{"compound": "Cd(SCN)2", "space_group": "C2/m", "method": "HSE06 hybrid DFT", "calculated band gap [eV]": 4.2}
{"compound": "YSi3", "space_group": "I4/mmm, tetragonal", "method": "r2SCAN meta-GGA", "ρ [g cm⁻³]": 4.07, "decomposition energy (negative if stable) [meV atom⁻¹]": 161, "atomisation energy per atom [eV atom⁻¹]": 4.85, "density of states at the Fermi energy [per eV per atom]": 0.34}
{"compound": "HfNiBi2", "space_group": "P3m1", "method": "DFT-LDA", "average volume per atom [Å^3/atom]": 24}
{"compound": "ZnRh2Co", "space_group": "Pmc2_1, orthorhombic", "method": "r2SCAN meta-GGA", "remark": "the magnetic order is undecided", "maximum on-site magnetic moment [Bohr magnetons]": 2.33, "μ0M [T]": 0.00, "magnitude of the spin polarization at the Fermi level [%]": 0.0, "lowest energy among non-FM spin configurations, referenced to FM [meV per magnetic atom]": 0.0}
{"compound": "Bi2Pd2La", "space_group": "P4/nmm, tetragonal", "method": "r2SCAN meta-GGA", "magnetic moment per atom [Bohr magnetons per atom]": 0.0}
{"compound": "K2SiAs2", "space_group": "Ibam, orthorhombic", "method": "r2SCAN+rVV10 with independent particles and r2SCAN+rVV10's gap, where absorption reaches 1 per μm", "remark": "by direct transitions alone, 0.46 eV above the indirect gap", "photon energy at which the absorption coefficient reaches 1 μm⁻¹ [eV]": 1.76}
{"compound": "ThPd5", "space_group": "P-62m", "method": "linear response in PBEsol", "electron-phonon coupling constant λ": 0.24}
{"compound": "A15 IrTi3", "space_group": "Pm-3n, cubic", "method": "r2SCAN meta-GGA", "average volume per atom [Å^3/atom]": 16, "measured": "volume 15.64 Å³/atom (diffraction)"}
{"compound": "Nb2NClF6", "space_group": "Pma2, orthorhombic", "method": "HSE06 hybrid DFT", "calculated band gap [eV]": 2.6}
{"compound": "Cs2SBr4", "space_group": "P4/mmm, tetragonal", "system": "gap: HSE06, wavelength: 589, thickness: 500", "method": "an independent-particle absorption spectrum with spin-orbit coupling (r2SCAN, with HSE06's shift)", "calculated SOC-included offset of the absorption edge above Eg [eV]": 0.76, "refractive index at 589 nm including spin-orbit coupling": 2.06, "double refraction at a wavelength of 589 nm with spin-orbit effects included": 0.611}
{"compound": "KTa2Nb2O6", "space_group": "P4/mmm", "method": "r2SCAN meta-GGA", "ρ [g cm⁻³]": 8.07, "decomposition energy (negative if stable) [meV atom⁻¹]": 9, "atomisation energy per atom [eV atom⁻¹]": 6.77, "density of states at the Fermi energy [per eV per atom]": 0.20}
{"compound": "lithium hexafluoroantimonate (LiSbF6)", "space_group": "R-3, rhombohedral", "method": "r2SCAN+rVV10", "average volume per atom [Å^3/atom]": 12}
{"compound": "Al2Be2Y", "space_group": "I4/mmm, tetragonal", "method": "phonons alone in PBEsol, at 300 K", "electron mean free path at 300 K [nm]": 18.2}
{"compound": "Li3Br3Cl2O4", "space_group": "C2, monoclinic", "method": "PBEsol, on the structure from r2SCAN+rVV10", "ε∞ (PBEsol)": 3.2}
{"compound": "La3O6B", "space_group": "Cmc2_1, orthorhombic", "method": "r2SCAN meta-GGA", "ΔHf [eV atom⁻¹]": -3.4}
{"compound": "SnNb2Sb3", "space_group": "Fmm2, orthorhombic", "method": "GGA-PBE", "average volume per atom [Å^3/atom]": 22}